formula & space group & functional & calculated E$_{g}$ [eV] & measured \\
\hline
TlAgSe & Pnma, orthorhombic & HSE06+D3 & 0.82 & - \\
AgHgScI$_{6}$ & P312, trigonal & HSE06 & 1.42 & - \\
KGeAs & R3m & evGW0 & 0.96 & - \\
Sn$_{4}$O(PO$_{4}$)$_{2}$ & P2$_{1}$, monoclinic & HSE06 & 3.63 & - \\
KGa2AlF6 & Fm-3m & HSE06 & 5.43 & - \\
K$_{4}$Hf$_{3}$Se$_{14}$ & C2/c, monoclinic & r2SCAN+rVV10 & 1.85 & band gap 2.02 eV (optical) \\
BaH$_{6}$IrLi & #160 & HSE06 & 4.48 & - \\
YHBr & R-3m, rhombohedral & PBE & 0.00 & - \\
zinc tungstate (ZnWO$_{4}$) & P2/c, monoclinic & HSE06 & 4.52 & - \\
silver telluride (Ag$_{2}$Te) & Pbcm, orthorhombic & HSE06 & 1.29 & Ag2Te (P21/c): band gap 0.06 eV \\
Ta2H7SiAs3O18 & P1 & GW (G₀W₀@r2SCAN) & 6.75 & - \\
9R-barium germanate & R-3m, rhombohedral & DD-r2SCANH with spin-orbit coupling & 4.90 & - \\
KTlCl$_{2}$ & Fm-3m, cubic & DD-r2SCANH with spin-orbit coupling & 5.61 & - \\
Pb$_{3}$TeI$_{3}$Cl & P-3m1, trigonal & HSE06 & 1.82 & - \\
Na$_{2}$H(OH) & Pmmn, orthorhombic & HSE06 & 5.38 & - \\
(H3O)PbI3 & R3c & r2SCAN & 2.47 & - \\
LiCuO2 & P41212 & HSE06 & 2.47 & - \\
YScBrCl$_{2}$ & C2/m, monoclinic & HSE06 & 1.14 & - \\
TiNi2Ga2 & I4/mmm & PBE & 0.00 & - \\
ZrPo$_{3}$Cl$_{6}$ & P2, monoclinic & HSE06+D3 & 1.63 & - \\
Mn$_{3}$Sb$_{2}$ & P4$_{2}$/nmc, tetragonal & HSE06 & 1.14 & - \\
delafossite copper scandium oxide & R-3m, rhombohedral & HSE06 & 3.63 & optical gap 3.88 eV (3-layer polytype, powder, UV-vis absorption spectra) \\
NaNbN$_{2}$ & R-3m, rhombohedral & r2SCAN & 1.32 & - \\
Zn$_{3}$AlAsTe$_{3}$ & R3m, rhombohedral & r2SCAN+rVV10 & 1.78 & - \\
CClOF$_{3}$ & Cm, monoclinic & HSE06 & 5.22 & - \\
BaCaF$_{4}$ & Cmc2$_{1}$, orthorhombic & HSE06 & 8.47 & - \\
SbAsI3Br3 & R3 & r2SCAN+rVV10 & 2.45 & - \\
RbNaI$_{2}$ & R-3m, rhombohedral & DD-RSH-CAM with spin-orbit coupling & 5.98 & - \\
Rb$_{2}$(N$_{3}$)Cl & I4/mmm, tetragonal & HSE06 & 5.73 & - \\
orthorhombic antimony sulfide & - & r2SCAN & 1.56 & band gap 1.7 eV (antimonite) \\
AgZnNb3O9 & Cc & HSE06 & 2.80 & - \\
Zr$_{2}$CoP & Pmmn, orthorhombic & r2SCAN & 0.00 & - \\